DFT results

Crystal  Symmetry  Case  observed  Functional  Remark  Atomic volume [A^3/atom]
trigonal Sr$_{3}$As$_{2}$  P$\bar{3}$m1  -  -  N12  -  31.6
monoclinic Li$_{4}$Sr$_{3}$Sn$_{2}$N$_{6}$  C2/m  -  -  r2SCAN meta-GGA  -  14.5
orthorhombic InAl$_{2}$Ga$_{2}$As$_{5}$  Imm2  -  -  r²SCAN+SOC  -  23.8
rhombohedral Pb5SSeTe3  R3m, no. 160  -  -  MS1  -  31.5
trigonal In$_{2}$AgSn$_{2}$  P$\bar{3}$m1  -  -  optB88-vdW  -  29.0
orthorhombic RbZnI$_{3}$  Cmc2$_{1}$  -  -  DFT-LDA  doubtful: it relaxed to a cell whose proportions differ from the given one's by over 8%  38.8
orthorhombic KInH$_{2}$  Cmcm  -  -  DFT-LDA  -  19.5
cubic Mg$_{3}$NSb  Pm$\bar{3}$m  -  -  GAM  -  17.0
rhombohedral NaClF$_{6}$  R$\bar{3}$  -  -  PET-MAD-S 1.6 (machine-learned potential)  -  12.5
monoclinic WNb$_{3}$Si$_{3}$Ge  Pm  -  -  PET-OMat-S (machine-learned potential)  -  16.3
Ba2Cu3S5  Cmmm  +1% biaxial strain in the (001) plane  -  N12  -  23.5
CaTl2Br4  C2/m  -  -  SevenNet-l3i5 (machine-learned potential)  -  36.0
hexagonal YO  P6$_{3}$/mmc  -  -  MS-B86bl  -  14.3
xenotime-type LuPO$_{4}$  -  +1.5% [001] uniaxial strain  unstrained LuPO4 (I41/amd): volume = 11.44 Å³/atom (298 K, diffraction)  r²SCAN+D4  -  11.4
monoclinic Sb$_{4}$S$_{2}$TeSe$_{3}$  Pm  -  -  r²SCAN+D3(BJ)  -  27.5
YPb2  Cmcm  -  volume = 27.77 Å³/atom (diffraction)  PET-MAD-S 1.6 (machine-learned potential)  -  28.7
orthorhombic Ag$_{2}$HgSnS$_{2}$Se$_{2}$  Fmm2  -1.2% (001) biaxial strain  -  HSE06 hybrid DFT  -  26.3
Rb2Cs2HgP2  R-3m  -  -  DFT (PBEsol)  -  41.1
TaNb5C3  R3  -  -  DFT (PBEsol)  -  13.8
TiVMoCo  Imm2  -  -  HSEsol  -  13.0
rhombohedral Zr$_{2}$B  R3m  -  -  MACE-MPA-0 (machine-learned potential)  -  17.1
MgPd4Zn2Ga  P4/mmm  -  -  optPBE-vdW  -  15.1
rhombohedral SrIrZn$_{2}$  R3m  -4.5% (0001) biaxial strain  -  DFT (PBEsol)  -  20.3
orthorhombic SbAsOS$_{2}$  Cmc2$_{1}$  -  -  rVV10  -  22.0